We ran PET-OMAD-S+D3(BJ) (machine-learned potential) on AlCuN4Si2 (I-4, #82) and found that its elastic constant C44 is 144.9 GPa, its Poisson's ratio (Hill average) is 0.292, its longitudinal speed of sound in a polycrystal is 9.407 km/s, its transverse speed of sound in a polycrystal is 5.099 km/s and its elastic Debye temperature is 795.7 K.
Experimentally, O3SrTi (Pm-3m) has an electron mass of 1.8 mₑ (roughly, a density-of-states mass, at light doping, below 9 K, from the electronic specific heat, on Nb-doped single crystals). We ran revPBE on cubic O3SrTi (Pm-3m, #221) and found that its mean electron mass is 0.60 electron masses.
Experiment gives CdSe2Zn (alloy, F-43m) a band gap of 2.1 eV (experimental value quoted from Adachi's 2009 compilation). We ran PBE on CdSe2Zn (R3m, #160) and found that its computed band gap is 0.6 eV.
When InN6Sc5 (Cmmm, #65) ((100) in-plane biaxial strain of +1%) is calculated with LAK, the computed smallest direct gap is 1.132 eV.
When BN (P-6m2) (+1% biaxial strain in the (0001) plane) is calculated with optB88-vdW, the energy relative to the unstrained cell is 5.841 meV/atom and the mean in-plane stress, positive in tension is 10.33 GPa.
We ran PBEsol on PtCu5Al2 (R-3m) and found that its density of states within about 0.2 eV of the Fermi level is 0.262 states/eV per atom.
As measured, As2Nb (C2/m) has a volume of 18.01 Å³/atom (295 K, diffraction). We ran BLYP on As2Nb (Pa-3, #205) and found that its volume is 23 Å³ per atom.
We ran r2SCAN on BiSbTe3 (R3m) and found that its energy of formation is 0.0 eV per atom.
Experimentally, unstrained GeRu (B20 cubic, P213) has a band gap of 0.15 eV (ceramic, electrical resistivity). We ran PBE on B20 GeRu (P213, #198) (+2% equibiaxial strain in (111), other strain components zero) (remark: doubtful: the gap is so narrow that the bands may be crossed or inverted) and found that its computed band gap is 0.1 eV.
We ran HSE06 on InO3Sc (P63/mmc, #194) and found that its computed band gap is 3.9 eV.
As measured, MgO (Fm-3m) has a volume of 9.34 Å³/atom (diffraction). When rock-salt MgO is calculated with PET-MAD-S 1.6 (machine-learned potential), the volume is 9 Å³ per atom.
When O4SiSn (Imm2, #44) is calculated with PBEsol+U (remark: doubtful), the hole mass (harmonic mean over directions) is 3.286 m_e.